Compound & Symmetry & Case & Functional & Remark & Result & experiment \\
\hline
trigonal Hf₄Si₂CP & P3̄m1, no. 164 & - & revTPSS & - & electronic DOS in a window of about ±0.2 eV centered on the Fermi energy 0.412 states/eV per atom & - \\
CsCrSb2S7 & C2 & spins 120° spiral & hybrid DFT (HSE06) & doubtful: the step to a band edge, which was taken from another method's bands, may not hold here & calculated VBM–CBM gap 2.21 eV & - \\
rhombohedral Nb₆Pt₇ & R3̄m, no. 166 & - & PET-OMat-S (machine-learned potential) & - & C44 40.02 GPa; ν_H 0.340; isotropic aggregate V_P 4.711 km s⁻¹; S-wave velocity of the polycrystalline material 2.322 km s⁻¹; Debye temperature derived from elastic moduli 301.9 K & - \\
tetragonal Ca₂IrZnC & P4/mmm, no. 123 & at p = 15 GPa & DFT (PBEsol) & - & calculated VBM–CBM gap 0.00 eV & - \\
monoclinic Pd₄PtNi₅ & C2/m, no. 12 & - & BEEF-vdW & - & magnetic moment 0.53 Bohr magnetons per atom & - \\
TaW4V4 & I4/mmm & - & SevenNet-0 (machine-learned potential) & - & atomic volume 15.2 Å³ per atom & - \\
LaSF & P4/nmm & +0.5% biaxial strain in the (001) plane & DFT (LDA) & - & calculated direct band gap 1.184 eV & unstrained LaSF (P4/nmm): band gap = 2.8 eV (optical absorption edge) \\
CdAl2GeO6 & P-3m1 & - & SOGGA & - & reflectivity at 589 nm 10.84 %; refractive index at a wavelength of 589 nm 1.980; optical constant k at λ = 589 nm 0.052; refractive index at a wavelength of 193 nm 2.151; optical constant k at λ = 193 nm 0.546 & - \\